1. Nd2W3O12 [C2/c]: r²SCAN (remark: 4f moments left out) total magnetic moment per atom 0.00 Bohr magnetons per atom
2. Mg2Al2S5 [P-3m1]: optB86b-vdW computed band gap E_g 2.06 eV
3. BiMgS2Br [C2/m]: G0W0 with spin-orbit coupling computed band gap E_g 2.97 eV
4. TiV4W [C2/m], (31-2) surface: r²SCAN surface energy 2.54 J m-2
5. MgHg4Te5 [P3m1]: r²SCAN+rVV10 bulk modulus B_0 42 GPa
6. Ca5Al2Sb6 [Pbam]: G0W0@r²SCAN (with r²SCAN's spin-orbit coupling added) computed minimum direct band gap (G0W0+SOC) 0.77 eV, computed G0W0+SOC direct–fundamental gap difference 0.00 eV
7. monoclinic Sm₂NiRh [P2₁/m]: r²SCAN bulk modulus B_0 83 GPa
8. cubic Ta₄C₃N [Pm3̄m]: r²SCAN total magnetic moment per atom 0.00 Bohr magnetons per atom
9. Ca2ZnN2 [I4/mmm]: r²SCAN+rVV10 bulk modulus B_0 91 GPa
10. orthorhombic MgGa₂Al [Pnma]: r²SCAN+rVV10 total magnetic moment per atom 0.00 Bohr magnetons per atom
11. tetragonal Mn₃Ge(112) surface: RPBE DFT-RPBE adsorption energy E_ads of N -0.69 eV
12. rocksalt RbI [Fm3̄m]: HSE computed band gap E_g 4.84 eV; vs lab value: band gap = 6.1 eV (rocksalt)
13. ZnBe2Te3 [Imm2]: r²SCAN+rVV10 volumetric mass density 5.34 g/cm³, decomposition energy (negative if stable) 9 meV/atom, cohesive energy E_c 3.30 eV atom⁻¹
14. hexagonal Zr₆RuSb₂ [P6̄2m]: r²SCAN total magnetic moment per atom 0.00 Bohr magnetons per atom
15. monoclinic Mn₂O(PO₄) [C2/c]: r²SCAN+U volumetric mass density 3.97 g/cm³, decomposition energy (negative if stable) 21 meV/atom
16. rhombohedral Sb₂Se₂S [R3̄m], Mg at the Sb position: the study of a defect (r²SCAN+rVV10, against HSE06's band edges) mid-gap defect formation energy in the most favourable chemical-potential limit -0.12 eV
17. Ir2InB2 [I4/mmm], (001) surface: r²SCAN vacuum work function 3.66 eV
18. Y2FeCrO6 [P21/c]: r²SCAN+U bulk modulus B_0 200 GPa
19. monoclinic HgZn₂Te₃ [Cc]: r²SCAN+rVV10 (remark: no self-trapped carrier was found) energy gain upon hole self-trapping 0.00 eV
20. Ce4Rh12Si [Im-3m], (110) surface: r²SCAN surface energy 1.85 J m-2
21. Li3TlCl6 [C2/m]: r²SCAN total magnetic moment per atom 0.00 Bohr magnetons per atom
22. rhombohedral Li₈Pb₃(011̄2) surface [R3̄m]: r²SCAN surface energy 0.57 J m-2
23. cubic CeTe [Fm3̄m]: r²SCAN+rVV10 specific surface energy of the easiest face in its most favourable termination 0.63 J m-2, work function Φ for the most stable facet and termination 2.92 eV
24. rhombohedral LiCa₃RuO₆ [R3̄c]: r²SCAN computed band gap E_g 1.55 eV